Computed values

formula	symmetry	method	remark	result	lab value
orthorhombic Rh3HfSc2Ge3	No. 38	r2SCAN meta-GGA	-	wavelength (dip in reflectance) 520 nm; reflectance (dip in reflectance) 45 %	-
orthorhombic Pt5KGe2	No. 71	r2SCAN meta-GGA	-	interband ε2 (3 eV) 11; interband ε2 (5 eV) 5.3	-
tetragonal IrBa2O4	No. 142	HSE06 hybrid DFT	-	sizes of the largest moments within atomic spheres (Ir) 0.47 μB; sizes of the largest moments within atomic spheres (O) 0.13 μB	IrBa2O4 (I4/mmm): ordered moment = 0.34 μB (for Ir, muon spin rotation)
monoclinic SrBiO5N	No. 8	r2SCAN shifted to the HSE06 gap	-	refractive index at 589 nm (at 12° from c) 1.91; refractive index at 589 nm (along b) 1.95; refractive index at 589 nm (at 11° from a) 1.95	-
Ta2Ga5	P4/mbm	r2SCAN meta-GGA	-	mean Bader basin volume (Ta) 15.7 Å³; mean Bader basin volume (Ga) 17.4 Å³	-
orthorhombic IrPdTe3	No. 36	r2SCAN meta-GGA	-	mean Bader charge (Pd) -0.14 e; mean Bader charge (Ir) -0.40 e; mean Bader charge (Te) 0.18 e	-
trigonal IrPdFeO6	No. 163	r2SCAN+U	metallic, and in good metals electrons carry most of the heat	bulk over shear modulus 2.11; longitudinal sound speed 6.23 km/s; transverse sound speed 3.36 km/s; mean sound speed 3.75 km/s; Debye temperature 511 K; minimum lattice thermal conductivity 1.5 W/(m K)	-
ThH2Se	Pmmn	r2SCAN meta-GGA	-	band centre from the valence band top (filled shells, Se 4p) -2.13 eV	-